DFT results

Calculations on rhombohedral Cr3GeN in R-3m, rhombohedral (using the Cr3SnN cell parameters) with PBE yield a mean nearest-neighbour (NN) spacing of 2.142 Å and a mean Ge-site bond distance (CN = 12) of 2.798 Å.
Calculations on half-Heusler TiFeSb with PBE (remark: doubtful) yield a second-order elastic constant C12 of 69.58 GPa, a second-order elastic constant C44 of 54.79 GPa, a largest single-site spin moment (m_max) of 1.702 Bohr magnetons, a Hill-averaged Poisson ratio of 0.279, a longitudinal wave speed cL in a polycrystal of 5.167 km s⁻¹ and a S-wave velocity of the polycrystalline material of 2.860 km s⁻¹.
Calculations on trigonal Hf3Zr2S5Te5 in P3m1, trigonal (+1.5% biaxial strain in (0001), no Poisson relaxation) with PBE+D3(BJ) yield a strain energy per atom of 4.054 meV/atom and an average in-plane stress (tensile positive) of 1.792 GPa.
With SevenNet-l3i5+D3(BJ) (machine-learned potential), we obtain for orthorhombic HfZr3O8 in Immm, orthorhombic a lowest zone-centre optic mode frequency (negative when imaginary) of 69.71 cm⁻¹.
With GLLB-SC, we obtain for rhombohedral Rb2SBr3I3 in R3m, rhombohedral (shear strain of +3% between the [0001] and [1-100] directions) (remark: doubtful) a conduction-band effective mass of 0.29 m_e.
Calculations on monoclinic LaBiLu2O6 in Pm, monoclinic with SCAN (remark: doubtful: it includes the strain energy of another functional's geometry) yield a formation energy from the elements of -3.10 eV/atom.
In the lab, Na3Sb (P63/mmc) at ambient pressure shows a volume of 29.48 Å³/atom (diffraction). Calculations on orthorhombic Na3Sb in Pmm2, orthorhombic (at a pressure of 2 GPa) with LAK yield a mean atomic volume of 26.0 A^3/atom.
Calculations on tetragonal Ca2LaTaN4 in I-4m2, tetragonal with PET-OMat-S (machine-learned potential) yield a lowest zone-centre optic mode frequency (negative when imaginary) of -340.9 cm⁻¹.
With PW91, we obtain for cubic RbCr2O6 in Fd-3m, cubic a density of states within about 0.4 eV of the Fermi energy of 0.457 states/eV per atom.
With SevenNet-0 (machine-learned potential), we obtain for trigonal ZrSi3C2Ge2 in P3m1, trigonal (at a pressure of 5 GPa) a mean atomic volume of 14.7 A^3/atom.
Calculations on a sheet of ZrS2 (-1.5% uniaxial strain along a shortest lattice vector) with r2SCAN yield a strain energy per atom of 2.347 meV/atom and a uniaxial membrane stress (negative in compression) of -1.241 N/m.
With PBE, we obtain for YSc2Ga2N5 in R3m a ρ_calc of 5.648 g/cc, a mean nearest-neighbour (NN) spacing of 2.231 Å, a cell parameter a of 3.215 Å, a c lattice constant of 38.26 Å and a mean Ga-site bond distance (CN = 6) of 2.205 Å.
Calculations on B2 NiAl in Pm-3m, cubic (ε = -2.4% along [001], all other strain components zero) with PBE (remark: without LO-TO splitting) yield a highest-frequency Γ mode without LO–TO splitting of 305 cm⁻¹.
As measured, Li (Im-3m) has a C44 of 8.8 GPa (bcc, 298 K) and a Poisson's ratio of 0.359 (bcc). Calculations on body-centered cubic Li with optB88-vdW yield a second-order elastic constant C44 of 11.71 GPa and a Hill-averaged Poisson ratio of 0.334.
Calculations on Ba2GdWO6 in I4/mmm with PBE+U yield a total magnetic moment per atom of 0.00 μB/atom.
With PBEsol, we obtain for antifluorite Li2Te in Fm-3m, cubic (remark: without LO-TO splitting) a highest-frequency Γ mode without LO–TO splitting of 305 cm⁻¹.